- V3Si5Ge [C2]: r2SCAN E_f -0.39 eV atom⁻¹
- In2AlAs2Sb [Imm2]: r2SCAN V/N 28.7 Å^3/atom
- Pb2HfOS3 [Immm], constrained to the Ba2HfOS3 lattice: MS1 calculated energy gap 1.17 eV
- BaSbAs [Amm2], at 3 GPa: r2SCAN+SOC V/N 30.6 Å^3/atom
- ordered CsPbI1.5ClBr0.5 [Amm2]: LDA (remark: doubtful: it includes the strain energy of another functional's geometry) mixing energy relative to Cs2Pb2Cl5Br and Cs2Pb2I5Br in the Amm2 structure 7.200 meV atom⁻¹
- Lu2SbTe [R3m]: HSE06 DOS near E_F (about ±0.2 eV) 0.494 states/eV per atom, mean carrier speed at the Fermi energy 4.215 10⁵ m/s
- ordered Cs0.5Na0.5ZnP [P4mm]: r2SCAN V/N 24.5 Å^3/atom
- CdZn2S3 [I-4m2], +0.75% equibiaxial strain in (001): LDA calculated direct band gap 1.479 eV
- Pd5Ge [C2/m]: BEEF-vdW E_f -0.27 eV atom⁻¹
- Y2IrAgC [P4/mmm]: LDA V/N 18.4 Å^3/atom
- ordered Mg0.4Cd0.6Te [I-4m2]: r2SCAN+D3(BJ) E_f -0.73 eV atom⁻¹
- Al2ScZn [F-43m]: HSE06 (remark: doubtful) mean carrier speed at the Fermi energy 7.489 10⁵ m/s
- ordered CuGaSe1.5Te0.5 [C2]: rev-vdW-DF2 V/N 24.1 Å^3/atom
- ordered Zn0.5Hg0.5Se0.5Te0.5 [P3m1], +3% equibiaxial strain in (001): HSE06 calculated direct band gap 0.259 eV
- Cu2TeF6 [P-31m]: PBEsol CBM effective mass 0.55 m0
- NaGaSe2O8 [C2/m]: HLE16 CBM effective mass 0.78 m0
- ordered In0.25Ga0.5Al0.25P [P-42m]: r2SCAN E_f -0.52 eV atom⁻¹
- Cs2Ge2O3 [R-3m]: GAM reciprocal of the direction-averaged inverse hole effective mass 0.287 m0, VRH shear modulus G 16.87 GPa, E_Hill 40.79 GPa, stiffness matrix element C11 82.98 GPa, stiffness matrix element C12 20.54 GPa
- HfNbIn [I4mm]: PBEsol (ρλ)_ab 12.37 10⁻¹⁶ Ω m², bulk resistivity × MFP, c direction 16.53 10⁻¹⁶ Ω m²
- Ga2AlP2As [P-3m1], pressure: 1.5 GPa: PBEsol V/N 16.8 Å^3/atom
- K2HgTe [Fm-3m]: PET-OMat-S (machine-learned potential) (remark: without LO-TO splitting) highest phonon wavenumber at q = 0 (without LO–TO splitting) 107 1/cm
- mercury(II) selenide [Cmc21]: PBEsol V/N 28.9 Å^3/atom [experiment: HgSe (F-43m): volume = 28.15 Å³/atom (diffraction)]
- CGeSi [C2/m]: SOGGA DOS near E_F (about ±0.2 eV) 0.079 states/eV per atom
- ZrPtNi4 [F-43m], at 2.5 GPa: PBEsol frequency of the lowest Γ-point optical mode (negative values denote imaginary frequencies) 126.9 1/cm
- ordered K0.5Rb0.5NaCdTe2 [C222]: PBEsol (remark: doubtful) low-frequency dielectric constant 15.6
- BaPdZn2Si [I4mm], +1.5% shear strain between [110] and [001]: r2SCAN (remark: without LO-TO splitting) highest phonon wavenumber at q = 0 (without LO–TO splitting) 268 1/cm
- CaMn2NAs [Cmcm]: WC net spin moment 0.00 μB per atom
- HfPb2GeO8 [Cmm2], on the lattice of HfSn2GeO8: SCAN calculated direct band gap 1.335 eV
- ordered Zr0.25Ti0.75F2 [R3m]: PET-MAD-S 1.6+D3(BJ) (machine-learned potential) bulk elastic modulus 50 GPa
- HfRu2Ga [P4/mmm]: HSE06 frequency of the lowest Γ-point optical mode (negative values denote imaginary frequencies) 122.2 1/cm
- HfCoZnIn [Imm2]: r2SCAN highest phonon frequency at q = 0 for the cell used in the calculation 209.9 1/cm
- Mg3PtZn3Ge2 [P-62m]: optB88-vdW DOS near E_F (about ±0.2 eV) 0.284 states/eV per atom